Calculated properties

| Formula | Space group | System | Theory | Remark | Result | expt. |
|---|---|---|---|---|---|---|
| Mg3Sb2 | P-3m1 | - | r2SCAN | - | mean atomic volume 26.2 A^3/atom | volume = 26.18 Å³/atom (diffraction) |
| BaAg2SnS4 | I222 | on the r2SCAN structure | HSE06 with spin-orbit coupling | - | theoretical smallest valence-to-conduction band separation at the same k-point 1.94 eV | - |
| cesium bismuth telluride | C2/m | - | BLYP | it relaxed far from the starting structure | heat of formation -0.37 eV atom⁻¹ | - |
| Li2MoO3(TeO3) | P2_1/c | on the r2SCAN structure | an optimally tuned hybrid with spin-orbit coupling | - | theoretical bandgap 5.03 eV | - |
| rocksalt silver(I) fluoride | Fm-3m | - | SCAN | the same as without the splitting, since it is a metal in SCAN | frequency of the highest optical mode at Γ with LO–TO splitting 192 1/cm | zone-centre LO phonon = 9.6 THz (NaCl structure) |
| spinel cadmium chromium selenide | - | - | r2SCAN0 | - | heat of formation -0.98 eV atom⁻¹ | - |
| ceria (CeO2) | Fm-3m | - | revTPSS | - | compression modulus 185 GPa | bulk modulus = 204 GPa (fluorite, 300 K) |
| thallium arsenic selenide | R3m | - | r2SCAN-L | - | heat of formation -0.40 eV atom⁻¹ | - |
| chalcopyrite cadmium germanium phosphide | - | on the r2SCAN structure | HSE06 | - | theoretical smallest valence-to-conduction band separation at the same k-point 1.67 eV | band gap = 1.72 eV (chalcopyrite, 298 K, direct) |
| RbBa2P5O15 | Pc | - | PBEsol | - | cell parameter a 8.694 Å; b-axis lattice constant 7.328 Å; unit cell dimension c 13.889 Å; β angle 128.56 ° | - |
| D03 Fe3Ga | Fm-3m | - | LAK | - | heat of formation 0.01 eV atom⁻¹ | - |
| karrooite (MgTi2O5) | Cmcm | - | r2SCAN+rVV10 | - | elastic constant C33 273 GPa; elastic constant C44 84.1 GPa; elastic constant C66 54.6 GPa | - |
| CeN | Fm-3m | - | vdW-DF2 | - | spin contribution to the Ce magnetic moment 0.68 μ_B | - |
| perovskite KCuF3 | I4/mcm | - | r2SCAN+D4 | - | heat of formation -2.39 eV atom⁻¹ | - |
| lanthanum rhodate | Pnma | on the r2SCAN structure | HSE06 with spin-orbit coupling | - | theoretical smallest valence-to-conduction band separation at the same k-point 2.12 eV | band gap = 1.6 eV (perovskite, approximate value) |
| TlCl | Pm-3m | on the r2SCAN+rVV10 structure | CAM-B3LYP | - | theoretical smallest valence-to-conduction band separation at the same k-point 5.36 eV | smallest direct gap = 3.41 eV (CsCl structure, 4.2 K, X6+ to X6-) |
| magnesium chromite | Cmcm | - | HSE06 | - | theoretical bandgap 3.98 eV | MgCr2O4 (Fd-3m): optical gap = 1.95 eV (nanostructure, diffuse reflectance) |
| BaIn2O4 | P21/c | - | r2SCAN0 | - | heat of formation -2.16 eV atom⁻¹ | - |
| L21 Ni2HfSn | - | - | HSE06, corrected for spin-orbit coupling | - | heat of formation -0.56 eV atom⁻¹ | - |
| CeCu2Si2 | I4/mmm | - | r2SCAN+D4 | in its own antiferromagnetic order | net spin moment 0.00 μB/atom | - |
| strontium chromate | P2_1/c | on the r2SCAN structure | r2SCAN with independent particles and HSE06's gap, where absorption reaches 1 per μm | - | theoretical Eg^opt 4.31 eV | band gap = 2.45 eV (monazite-type, optical absorption) |
| delafossite CuInO2 | R-3m | - | PBE0 | - | mean atomic volume 13.7 A^3/atom | volume = 13.60 Å³/atom (diffraction) |
| Nowotny–Juza LiCdP | - | - | HSEsol | - | heat of formation -0.54 eV atom⁻¹ | - |
| In4(P2S6)3 | P2_1/c | - | r2SCAN+D4 | - | cell parameter a 6.888 Å; b-axis lattice constant 10.544 Å; unit cell dimension c 18.267 Å; β angle 107.28 ° | - |